Calculated properties

Ru$_2$LaSrGe$_2$ [P4mm]; DFT-r2SCAN; volume per atom: 22.7 Å3/atom
Mg$_3$Pb$_3$SSe$_5$ [P3m1]; DFT-PBEsol; electron band mass: 0.31 m0
2H-CuYO$_2$, +2.4% biaxial strain in the (10-10) plane; DFT (LDA); electron band mass: 0.65 m0
InMn$_2$CuS$_4$ [I$\bar{4}$2m]; DFT-PBEsol; computed band gap: 1.00 eV
Nb$_5$Zr$_3$Si$_8$ [Pm]; DFT-r2SCAN; computed band gap: 0.00 eV
lanthanum monobismuthide [P4/mmm], at 4.5 GPa; DFT-HSE06; DOS within ~0.2 eV of E$_F$: 0.440 states/eV per atom
Sn$_3$In$_2$Ag$_3$ [R$\bar{3}$m]; r2SCAN+rVV10; DOS within ~0.2 eV of E$_F$: 0.319 states/eV per atom
Ta4AuC2As [P-6m2], +1.6% biaxial strain in the (0001) plane; LDA (VWN); DOS within ~0.2 eV of E$_F$: 0.320 states/eV per atom
PtLi$_3$NaO$_4$ [P1]; DFT-r2SCAN; ΔE relative to the Cm ordered structure (58% unlike pairs): 77.79 meV atom⁻¹
CoCr$_3$ [Pm$\bar{3}$n]; DFT (LDA) (remark: doubtful; without LO-TO splitting); highest-frequency Γ mode without LO–TO splitting: 301 cm^-1
VTiCSi [P$\bar{3}$m1]; AM05; formation energy from the elements: -0.75 eV per atom
SrIn2O4 [I4/mmm]; PBEsol+D3(BJ); formation energy from the elements: -2.03 eV per atom
CuBaSb [P6$_3$/mmc], +1.5% biaxial strain in the (10-10) plane; DFT-r2SCAN; volume per atom: 30.0 Å3/atom
C10H10AuN2S8 [P-1]; DFT (LDA) (remark: doubtful: it includes the strain energy of another functional's geometry); formation energy from the elements: -0.05 eV per atom
germanium(IV) sulfide [I$\bar{4}$2d], -3% uniaxial strain along [001]; WC; computed minimum direct band gap: 2.746 eV
Al$_5$CoRh$_2$W$_2$ [P$\bar{1}$], C2/m order; DFT-PBEsol; DOS within ~0.4 eV of E$_F$: 0.457 states/eV per atom
Pd$_3$PtFe$_2$Re$_4$ [P4mm]; DFT-PBEsol; net magnetization: 0.35 Bohr magnetons per atom
RuLaBa$_2$O$_6$ [P$\bar{1}$]; optB88-vdW (remark: doubtful: the gap is so narrow that the bands may be crossed or inverted); computed band gap: 0.09 eV
Al$_5$GaP$_5$Sb [P3m1]; DFT-HSE06; computed minimum direct band gap: 0.919 eV
Ta$_2$CuLaO$_7$Cl [P4/mmm]; DFT-r2SCAN; computed band gap: 0.00 eV
half-Heusler MnNiSb, +0.75% biaxial strain in the (001) plane; PET-OMat-S (machine-learned potential); volume per atom: 17.4 Å3/atom [measured: unstrained MnNiSb (F-43m): volume = 17.29 Å³/atom (diffraction)]
FeLaMg$_2$Ba [P4/mmm], -2% biaxial strain in the (001) plane; DFT-HSE06; DOS within ~0.2 eV of E$_F$: 0.487 states/eV per atom
C7H5NO5 [P-1], +1.5% biaxial strain in the (001) plane, other dimensions held; rVV10 (remark: doubtful); hole eff. mass (directional harmonic avg.): 3.738 m0
Al$_3$CuNiPtZr$_3$ [P$\bar{6}$]; MACE-MPA-0 (machine-learned potential); isotropic shear modulus μ (Hill approximation): 49.24 GPa; isotropic Young's modulus in the Voigt–Reuss–Hill (VRH) scheme: 131.2 GPa; elastic stiffness constant C$_{11}$: 189.1 GPa; elastic stiffness constant C$_{12}$: 86.10 GPa; elastic stiffness constant C$_{13}$: 116.5 GPa; elastic stiffness constant C$_{33}$: 154.2 GPa